Simulation summary

Formula & Symmetry & Case & Theory & Remark & Cell volume per atom [Å^3/atom] & lab value \\
\hline
Zr$_{2}$OsCo & R-3m, No. 166 & - & DFT-HSE06 & not the ground state & 17.3 & - \\
Mo2NiPt & Pmm2 & at 4 GPa & r2SCAN+SOC & - & 13.9 & - \\
Mg$_{2}$ZnHgSe$_{4}$ & Cm, No. 8 & -1% [100] uniaxial strain & DFT-r2SCAN & - & 26.0 & - \\
Ti$_{6}$Tl$_{2}$O & Fm-3m, No. 225 & - & DFT-PBEsol & - & 15.8 & - \\
AuZn$_{3}$ & Pmm2, No. 25 & - & AM05 & - & 14.4 & AuZn3 (Pm-3n): volume = 15.43 Å³/atom (diffraction) \\
Cr$_{4}$AgHgSe$_{8}$ & F-43m, No. 216 & parallel spin alignment & WC & - & 21.5 & - \\
CH4N2Se & P21/c & - & MACE-MPA-0+D3(BJ) (machine-learned potential) & doubtful: it relaxed to a cell whose proportions differ from the given one's by over 8% & 12.9 & - \\
Nb2TaMo6 & C2/m & - & DFT-PBEsol & - & 16.0 & - \\
Ca$_{2}$TiO$_{3}$F$_{2}$ & P4/nmm, No. 129 & - & SevenNet-l3i5 (machine-learned potential) & - & 13.1 & - \\
Zn$_{4}$S$_{2}$SeTe & P4/mmm, No. 123 & - & SevenNet-0 (machine-learned potential) & - & 19.4 & - \\
TiPt3Li2 & Cmmm & - & DFT-HSE06 & - & 13.7 & - \\
ErAuAg$_{4}$ & F-43m, No. 216 & - & DFT-HSE06 & not the ground state & 19.8 & - \\
chalcopyrite AgInTe$_{2}$ & - & at 3 GPa & DFT-HSE06 & - & 32.1 & AgInTe2 (I-42d) at ambient pressure: volume = 33.02 Å³/atom (diffraction) \\
PbTi$_{2}$SiO$_{6}$ & Fm-3m, No. 225 & at 8 GPa & DFT-r2SCAN & - & 11.4 & - \\
Ga$_{7}$N$_{2}$P$_{5}$ & I-4m2, No. 119 & +0.75% [001] uniaxial strain & DFT-PBEsol & - & 17.3 & - \\
SnPb$_{2}$TeO$_{4}$Br$_{2}$ & Amm2, No. 38 & - & DFT-r2SCAN & - & 20.4 & - \\